HSE06 hybrid DFT gives KYSe2 [P-3m1] a calculated bandgap of 2.9 eV. HSE06 hybrid DFT gives N2 Ru2 Ti1 V1 [Imm2] a calculated bandgap of 0.0 eV. r2SCAN meta-GGA gives Al4 Ir2 Pt1 [R-3m] a calculated bandgap of 0.0 eV. MN12-SX gives Na2PtSe2 [Cmc21] (+2.4% uniaxial strain along [010]) a calculated bandgap of 2.0 eV. DFT (PBEsol) predicts that Ca1 Cl6 Rh1 [R-3m] has a calculated bandgap of 0.0 eV. When WSSe (P3m1) is measured, the optical gap is 1.84 eV (film, 1 layer, photoluminescence band centre). r2SCAN+rVV10 gives WSSe [P-6m2] (+1.2% shear strain between [1-100] and [0001]) a calculated bandgap of 1.0 eV. DD-RSH-CAM gives O6 Ti2 Zr1 [Cm] (at 5 GPa) a calculated bandgap of 6.0 eV. Measurements on unstrained Mg2Si (Fm-3m) find a band gap of 0.77 eV (extrapolated to 0 K). HSE06 hybrid DFT predicts that Mg2Si [Fm-3m] (-3.6% uniaxial strain along [001]) has a calculated bandgap of 0.3 eV. r2SCANh predicts that In2 Mg1 O6 Zn2 [R3m] has a calculated bandgap of 2.0 eV. HSE06 hybrid DFT gives Mo2 Nb1 Si4 Ti1 [Pm] a calculated bandgap of 0.0 eV. rMS-RPBEl predicts that Ca1 Cu4 P2 [R-3m] has a calculated bandgap of 0.0 eV. HSE12 predicts that ThCr2Si2-type SrCo<sub>2</sub>Si<sub>2</sub> (+1% biaxial strain in the (001) plane) has a calculated bandgap of 0.0 eV.